Calculated properties

* TiRuIrAl (P4mm): DFT (r2SCAN) (remark: without LO-TO splitting) ω_max(Γ) 425 cm^-1
* AlBNP (P-6m2), on the lattice of AlBNAs: PET-OMAD-S+D3(BJ) (machine-learned potential) (remark: without LO-TO splitting) ω_max(Γ) 898 cm^-1
* NbP (I41md), under biaxial strain of +1.6% in the (001) plane: DFT (r2SCAN) (remark: without LO-TO splitting) ω_max(Γ) 385 cm^-1; vs expt.: unstrained NbP (I41md): highest zone-centre phonon 391 cm⁻¹ (single crystal, Raman at room temperature)
* ordered AlP0.5Sb0.5 (P-4m2), uniaxial [100] strain of +2.4%, laterally clamped: rev-vdW-DF2 (remark: without LO-TO splitting) ω_max(Γ) 366 cm^-1
* ordered CdS0.5Te0.5 (P-4m2), under biaxial strain of +0.5% in the (110) plane: PET-OMat-S (machine-learned potential) (remark: without LO-TO splitting) ω_max(Γ) 220 cm^-1
* ordered Ta0.5Nb0.5P (Pc), under biaxial strain of +1% in the (001) plane: DFT (PBEsol) (remark: without LO-TO splitting) ω_max(Γ) 404 cm^-1
* CsICl2 (R-3m): DFT-LDA (remark: without LO-TO splitting) ω_max(Γ) 271 cm^-1
* TiAl3C3 (P63/mmc): PET-OMAD-S (machine-learned potential) (remark: without LO-TO splitting) ω_max(Γ) 841 cm^-1
* ordered AlP0.5As0.5 (P-4m2): RPBE (remark: without LO-TO splitting) ω_max(Γ) 397 cm^-1
* rhombohedral BaTiO3, under biaxial strain of +2.4% in the (0001) plane: rigid-ion Morse (force field) (remark: doubtful; without LO-TO splitting) ω_max(Γ) 626 cm^-1; vs expt.: unstrained BaTiO3 (R3m): highest zone-centre phonon 522 cm⁻¹ (single crystal, Raman scattering)
* LuGaAl2O6 (R3): MACE-MPA-0 (machine-learned potential) (remark: without LO-TO splitting) ω_max(Γ) 679 cm^-1
* beta-Si3N4 (P63/m): non-SCC DFTB (tight binding) (remark: without LO-TO splitting) ω_max(Γ) 1150 cm^-1; vs expt.: highest zone-centre phonon 1047 cm⁻¹ (Raman)